DFT results

compound	space group	system	expt.	functional	computed band gap [eV]
CrPdP	P-62m	(10-10) surface, 10.9 Å film	-	HSE06	0.00
tetragonal Ca$_2$ZnN$_2$	I4/mmm, no. 139	(100) face, 3.6-Å-thick slab	bulk Ca2ZnN2 (crystalline Ca2ZnN2, I4/mmm): band gap = 1.6 eV (powder)	HSE06@PBE	1.25